Within GFN1-xTB (tight binding), Ga5P3As2 (Imm2) is found to have a volume of 23.0 Å³ per atom. A-type Y2O3 (P-3m1) (under uniaxial strain of +1.5% in the [1-100] direction) was studied in r2SCAN, where its volume equals 13.6 Å³ per atom. As measured, unstrained Y2O3 (Ia-3) has a volume of 14.81 Å³/atom (diffraction). KNaLiAsS4 (I-4) was studied in r2SCAN, where its volume equals 23.9 Å³ per atom. NiAgAl (Cmcm) was studied in HSE06 (remark: doubtful: it relaxed to a cell whose proportions differ from the given one's by over 8%), where its volume equals 14.5 Å³ per atom. Cd4ZnS4Se (R3m) was studied in r2SCAN, where its volume equals 24.8 Å³ per atom. Sn3Ge8Pb (P3m1) (-2.25% (11-20) biaxial strain) was studied in MACE-MPA-0 (machine-learned potential), where its volume equals 26.9 Å³ per atom. Within optB88-vdW, AuCN (P6mm) is found to have a volume of 16.4 Å³ per atom. Within r²SCAN+D3(BJ), HfZrS3Te (Cm) (+0.75% (100) biaxial strain) is found to have a volume of 25.5 Å³ per atom. Within PBEsol, Ca2SbI (R-3m) is found to have a volume of 33.3 Å³ per atom. K2LiAs (R3m) was studied in optB88-vdW (remark: doubtful: it relaxed to a cell whose proportions differ from the given one's by over 8%), where its volume equals 28.8 Å³ per atom. Within TM, ZnTe is found to have a volume of 27.9 Å³ per atom. Measurements on ZnTe (F-43m) find a volume of 28.22 Å³/atom (diffraction). Within TM, YSH (P-6m2) is found to have a volume of 14.9 Å³ per atom. Within PET-OMat-S (machine-learned potential), RbZnP (P-6m2) is found to have a volume of 27.0 Å³ per atom. Within MACE-MPA-0 (machine-learned potential), KRbAg2O4 (Amm2) is found to have a volume of 21.2 Å³ per atom. Within r2SCAN, Si3Ge2Sn (I-4m2) (under uniaxial strain of -2.4% in the [001] direction) is found to have a volume of 22.8 Å³ per atom. Within r²SCAN+D3(BJ), NbZr2S3Te3 (Cm) is found to have a volume of 25.6 Å³ per atom. TaRhP (P-62m) was studied in r2SCAN, where its volume equals 14.2 Å³ per atom. GaAl2N3 (I4/mmm) (-0.8% (001) biaxial strain) was studied in r2SCAN, where its volume equals 8.6 Å³ per atom. BeO (P42/mnm) (+0.5% uniaxial strain along [001]) was studied in PET-MAD-S 1.6 (machine-learned potential), where its volume equals 7.1 Å³ per atom. Measurements on unstrained BeO (P42/mnm) find a volume of 6.97 Å³/atom (diffraction). CsAlSeS (Ama2) was studied in HSE06, where its volume equals 37.1 Å³ per atom. KCuH2 (C2/m) (+3% uniaxial strain along [001]) was studied in r2SCAN, where its volume equals 16.1 Å³ per atom. Within r2SCAN, Sc2ZnAl3 (P63/mmc) is found to have a volume of 17.6 Å³ per atom. Within PET-MAD-S 1.6 (machine-learned potential), ordered Sn0.5Ge0.1Si0.4 (Imm2) is found to have a volume of 27.5 Å³ per atom. ZrHfAg (P4/nmm) was studied in PBEsol, where its volume equals 20.1 Å³ per atom. Within r2SCAN, ordered Sc0.5Ga0.5N (Amm2) is found to have a volume of 10.5 Å³ per atom. CaPd2As3P (Imm2) was studied in PBEsol, where its volume equals 21.3 Å³ per atom. Within r²SCAN+rVV10, NiSi2 (I4/mcm) is found to have a volume of 12.1 Å³ per atom. In the lab, NiSi2 (Fm-3m) shows a volume of 13.17 Å³/atom (diffraction). Hf2CAs (P6_3/mmc) was studied in r2SCAN, where its volume equals 15.8 Å³ per atom. Within PET-OMAD-S+D3(BJ) (machine-learned potential), In3Al2As2Bi3 (Imm2) is found to have a volume of 30.3 Å³ per atom. Sc4Au3In (R-3m) (under an applied pressure of 3 GPa) was studied in LDA, where its volume equals 18.5 Å³ per atom. RbAuH2 (R-3m) was studied in r²SCAN+D3(BJ), where its volume equals 24.0 Å³ per atom. VTiCN (R3m) was studied in SevenNet-l3i5 (machine-learned potential), where its volume equals 9.4 Å³ per atom.